When In2AlN2As in P3m1 is calculated with DFT-LDA, the electronic DOS in a window of about ±0.4 eV centered on the Fermi energy is 0.262 states/eV per atom.
We ran GW (G0W0@r²SCAN) on ramsdellite TiO2 in Pnma (-1% biaxial strain in the (100) plane) and found that its calculated minimum direct energy gap is 4.292 eV. Measurements on unstrained TiO2 (anatase, I41/amd) find a smallest direct gap of 3.98 eV (experiment quoted from earlier work).